Computed values

Calculations on a (100) film of TiSi (titanium monosilicide) (t ≈ 11 Å, outermost Ti atoms replaced with Ta) with LDA+SOC yield a work function Φ of 4.2 eV. Calculations on CdH2O2 (P-3m1) with r2SCAN+rVV10 yield a m$_e$* of 0.33 m0. With DFT-LDA, we obtain for a sheet of orthorhombic stannous selenide (No. 62) (N = 4 layers) (remark: doubtful) a reciprocal of the direction-averaged inverse hole effective mass of 0.254 m0. With r2SCAN meta-GGA, we obtain for the (1 1 1) surface plane of awaruite (FeNi$_3$) (8.1 Å thick film) (remark: doubtful: it includes the strain energy of another functional's geometry) a surface energy σ of 2.3 J/m2. Calculations on a neutral interstitial copper atom in Ga$_2$AlAs$_3$ (No. 119) (+1% biaxial strain in the (001) plane, 30-atom supercell) with DFT (PBE) yield a greatest distance moved by any host atom of 0.099 Å. Calculations on KNi2Se2 (I4/mmm) with DFT-LDA yield a DOS within ~0.2 eV of E$_F$ of 1.063 states/eV per atom. With r2SCAN meta-GGA, we obtain for HfMoN$_2$ (No. 187) a lattice constant a of 2.947 Å, a c-axis lattice parameter of 5.798 Å, a calculated density of 11.52 g/cc, an average nearest-neighbor distance of 2.202 Å and a minimum interatomic distance of 2.167 Å. With HSE06 hybrid DFT, we obtain for ordered InAs$_{0.4}$Sb$_{0.6}$(11$\bar{2}$0) surface (No. 160) (9.0 Å thick film) a calculated min. direct gap of 1.325 eV. In the lab, bulk InAs0.4Sb0.6 (alloy, F-43m) shows an optical gap of 0.1 eV (298 K, approximate composition of gap minimum; may be raised by Moss-Burstein shift, optical absorption). Calculations on the (010) surface of WTiO4 (Cmmm) (10.4 Å film) with PET-MAD-S 1.6 (machine-learned potential) yield a surface energy σ of 1.0 J/m2. With MACE-MPA-0 (machine-learned potential), we obtain for the (010) surface of Ta2O5 (Pmmn) (13.0 Å film) (remark: doubtful) a surface energy σ of 0.7 J/m2. With DFT (PBE), we obtain for NiCuIn(11$\bar{2}$0) surface (No. 156) (6.3 Å thick film) a work function Φ of 4.4 eV. Calculations on SnSi$_5$(11$\bar{2}$0) surface (No. 156) (hydrogen-terminated film, 7.9 Å thick) with DFT-LDA yield a VBM depth below vacuum of 4.8 eV. Calculations on In5P4As (I-4m2) with MACE-MPA-0 (machine-learned potential) yield a shear modulus (VRH average) of 26.93 GPa, an aggregate Young's modulus Y (VRH) of 71.08 GPa, an elastic tensor component C$_{11}$ of 108.5 GPa, an elastic tensor component C$_{12}$ of 34.71 GPa, an elastic tensor component C$_{13}$ of 54.35 GPa and an elastic tensor component C$_{33}$ of 87.47 GPa. With DFT (PBE), we obtain for substitutional silicon on the gallium site (4-fold site) in RbGa$_3$ (No. 22) (1 out of 18) a lattice constant a of 9.107 Å, a unit-cell edge length b of 9.111 Å, a c-axis lattice parameter of 15.23 Å, a doped-site bond distance d$_{avg}$, averaged over the 4 nearest neighbours of 2.542 Å and a relative change in mean atomic volume of 0.180 %. With DFT (PBE), we obtain for A-type yttrium sesquioxide(0001) surface (No. 164) (11.8 Å thick film) a conduction band minimum below the vacuum level of 2.2 eV. Measurements on Y2O3 (Ia-3) find an electron affinity of 1.84 eV. Calculations on ordered ZnS$_{0.5}$Te$_{0.5}$ (No. 160) with DFT-LDA (remark: doubtful: it includes the strain energy of another functional's geometry) yield a formation energy of -0.4 eV per atom. With r2SCAN meta-GGA, we obtain for GaAl$_2$P$_3$(11$\bar{2}$0) surface (No. 156) (9.7 Å thick film) a surface energy σ of 1.0 J/m2. With PBE+D3(BJ), we obtain for TiVSe$_2$Te$_2$ (No. 6) a formation energy of -0.7 eV per atom. Calculations on a (10-10) film of CdSe (cadmium(II) selenide) (t ≈ 8 Å, outermost Se atoms replaced with Te) with HSE06 hybrid DFT yield a VBM depth below vacuum of 5.6 eV. With DFT (PBE), we obtain for substitutional manganese on the nickel site in CoPdNi (No. 156) (25% Mn doping) a DOS within ~0.4 eV of E$_F$ of 1.119 states/eV per atom, a DOS spin polarization near E$_F$ of -49.89 %, a M$_{tot}$ per cell of 13.4 μB and a max. atomic spin moment m$_s$ of 3.212 μB. With MACE-MPA-0+D3(BJ) (machine-learned potential), we obtain for a sheet of Bi$_3$SbTe$_6$ (No. 6) (N = 2 layers) a cleavage energy E$_{cl}$ of 0.5 J/m2. With DFT (PBEsol), we obtain for Al$_2$CS (No. 160) a formation energy of -0.4 eV per atom. With DFT (PBE), we obtain for an AlInGa4P4As2(010) slab (#8) (17.8 Å thin film) (remark: doubtful: it includes the strain energy of another functional's geometry) a surface energy σ of 0.7 J/m2. Calculations on a neutral silver monovacancy in Ti$_2$AgIn (No. 99) (periodic cell with 32 atoms) with DFT-LDA yield a mean radial displacement of the defect's first coordination shell (positive outward) of -0.037 Å and a greatest distance moved by any host atom of 0.111 Å. Calculations on a neutral arsenic antisite on the phosphorus site (site 3 of 3) in Al$_6$P$_5$As (No. 115) (48-atom cell, chemical potentials of the pure elements) with r2SCAN+rVV10 (remark: doubtful: it includes the strain energy of another functional's geometry) yield an E$_f$ of 0.3 eV. With HSE06@PBE, we obtain for ordered CdS$_{0.5}$Se$_{0.5}$(11$\bar{2}$0) surface (No. 160) (4.2 Å thick film) a VBM depth below vacuum of 6.4 eV. With HSEsol, we obtain for a (110) film of ordered Sc$_{0.5}$Al$_{0.5}$N (thickness ≈ 8 Å, indexed as {100} in the underlying cubic cell, Lu substituted for the outermost Sc) a calculated min. direct gap of 1.579 eV. Calculations on ordered Cs$_{0.25}$Rb$_{0.25}$K$_{0.5}$NbO$_3$ (No. 139) with MACE-MPA-0 (machine-learned potential) yield an incompressibility of 159 GPa. Calculations on NbWMo(1 0 0) surface (No. 42) (4.8 Å thick film) with DFT (PBE) yield a DOS within ~0.2 eV of E$_F$ of 1.446 states/eV per atom. Calculations on β-NaFeO2-type lithium gallium disulfide(1 1 0) surface (10.1 Å thick film) with HSE06@PBE yield a calculated min. direct gap of 2.982 eV. Experiment gives bulk LiGaS2 (orthorhombic Pna21) a band gap of 4.15 eV (single crystal, optical absorption). Calculations on RuRhCoAl$_3$(0 1 0) surface (No. 38) (6.2 Å thick film) with r2SCAN meta-GGA yield a work function Φ of 4.8 eV. With PBE0@PBE, we obtain for ordered Cd$_{0.5}$Zn$_{0.5}$Te(11$\bar{2}$0) surface (No. 156) (11.0 Å thick film) a calculated min. direct gap of 2.993 eV.